Computed values

1. Ga2AlN3 (space group Imm2): HSE06 hybrid DFT calculated smallest direct gap 3.81 eV, calculated band-gap energy (incl. SOC) 3.81 eV; vs measured: Ga2AlN3 (alloy, P63mc): band gap 4.09 eV (film, photoluminescence peak)
2. trigonal BaZr5P6 (space group P-3m1): r2SCAN meta-GGA cell volume per atom 20.6 Å³ per atom
3. hexagonal Sc2Co3Si (10-11) surface (space group P6_3/mmc): r2SCAN meta-GGA work function 3.29 eV
4. triclinic Al23B50 (space group P-1): r2SCAN meta-GGA incompressibility 195 GPa
5. Y2C electride: r2SCAN+D4 site magnetic moment (max.) 0.02 μ_B, magnetization 0.05 T, absolute value of the spin polarization at EF 5 %
6. rhombohedral Ti4Mo3Co (space group R-3m): r2SCAN meta-GGA shear modulus 35 GPa, elastic modulus 97 GPa
7. Mg3Pd13Si2 (space group P4/mmm): r2SCAN meta-GGA total magnetic moment per atom 0.00 μ_B/atom
8. monoclinic WSi2 (11-2) surface (space group C2/m): DFT (PBEsol) work function 4.53 eV; vs measured: WSi2 (I4/mmm): work function 4.7 eV (approximate mid-value of reported values)
9. orthorhombic TaIrAu (010) surface (space group Pnma): r2SCAN meta-GGA specific surface energy 2.31 J m-2
10. monoclinic RaCu2ThS4 (100) surface (space group C2/m): r2SCAN meta-GGA specific surface energy 0.60 J m-2
11. BaPdS (space group Cmcm): HSE06 hybrid DFT calculated smallest direct gap 0.78 eV
12. tetragonal LaRuGe (space group P4/nmm): HSE06 hybrid DFT calculated band gap 0.00 eV
13. Hf2WSi2 (space group P4/mbm): r2SCAN meta-GGA calculated band gap 0.00 eV
14. rhombohedral Ca2BiTaO6 (space group R3): r2SCAN meta-GGA density 6.66 g/cm^3, E_hull (compound itself excluded from the hull) 16 meV/atom, cohesive energy 5.96 eV/atom
15. orthorhombic GeSi2Te4SeS (space group I2_12_12_1): an optimally tuned hybrid (PBE-based) optimally tuned short-range exact-exchange fraction 32.4 %, spread of the Wannier function used for tuning 3.08 Å²
16. triclinic CeBi8Fe7(BO3)16 (space group P-1): r2SCAN+U density 5.88 g/cm^3, total density of states (TDOS) at EF 0.135 per eV per atom
17. NbS3-HP (space group P2_1/m): r2SCAN+rVV10 E_exf 23.8 meV/Å^2
18. triclinic CuTi10N8 (space group P1): r2SCAN meta-GGA density 5.44 g/cm^3, cohesive energy 6.25 eV/atom, total density of states (TDOS) at EF 0.424 per eV per atom
19. rhombohedral LaMoS3 (space group R-3), neutral vacancy on the molybdenum sublattice (V(Mo)), Mo-rich: r2SCAN meta-GGA energy of formation 1.40 eV
20. monoclinic SrRu3O6 (space group C2/m): r2SCAN meta-GGA density 5.98 g/cm^3, E_hull (compound itself excluded from the hull) 105 meV/atom, cohesive energy 5.23 eV/atom, total density of states (TDOS) at EF 0.06 per eV per atom
21. Sr5Ge2 (space group C2/c), (510) surface: r2SCAN meta-GGA specific surface energy 0.56 J m-2
22. triclinic K16N16O16ClF31 (space group P1): r2SCANh calculated band gap 3.99 eV
23. tetragonal Mg3Rh2F12 (space group P-42_1m): HSE06 hybrid DFT calculated smallest direct gap 3.38 eV
24. Ba7YF17 (space group F-43m), (110) surface: r2SCAN meta-GGA specific surface energy 0.45 J m-2
25. orthorhombic NiP2 (space group Pnnm): r2SCAN meta-GGA cell volume per atom 13.7 Å³ per atom; vs measured: NiP2 (C2/c): volume 14.50 Å³/atom (diffraction)
26. orthorhombic SrGd2HfO6 (space group Cmc2_1): r2SCAN meta-GGA E_f -3.53 eV/atom
27. orthorhombic BePtBr6 (space group C222_1): HSE06 hybrid DFT calculated smallest direct gap 2.36 eV, calculated band-gap energy (incl. SOC) 2.29 eV
28. monoclinic AcWO4Cl (space group C2/m): an optimally tuned hybrid with spin-orbit coupling calculated band gap 7.04 eV
29. Li2TiN2 (space group Pmma): HSE06 hybrid DFT calculated band gap 2.45 eV
30. monoclinic La2AlN3 (space group C2/c): r2SCAN meta-GGA E_f -1.58 eV/atom
31. LaLuVO5 (space group Pnma): HSE06 hybrid DFT total magnetic moment per atom 0.00 μ_B/atom
32. trigonal Ti2WOs3 (space group P-3m1): r2SCAN meta-GGA incompressibility 294 GPa